* cubic Laves phase TaCo2: r2SCAN+rVV10 volume 13 Å³ per atom [lab value: volume = 12.59 Å³/atom (diffraction)]
* CsTa3O6(SeO3)2 (P-3m1): r2SCAN meta-GGA volume 16 Å³ per atom [lab value: volume = 15.47 Å³/atom (293 K, diffraction)]